{"compound": "α-AgGaO2", "method": "r²SCAN", "cell volume per atom [Å³/atom]": 12.0, "measured": "AgGaO2 (Pna21): volume = 13.59 Å³/atom (293 K, diffraction)"}